Calculated properties

Calculations on Heusler Ni$_{2}$VSn with rev-vdW-DF2 yield an average volume per atom of 14 Å^3/atom. Measurements on it find a volume of 13.74 Å³/atom (diffraction).
With PET-MAD (a learned potential that was trained on r2SCAN), at its own relaxed structure and not DFT's, we obtain for L12 Pd$_{3}$Pb an average volume per atom of 17 Å^3/atom. As measured, it has a volume of 16.16 Å³/atom (diffraction).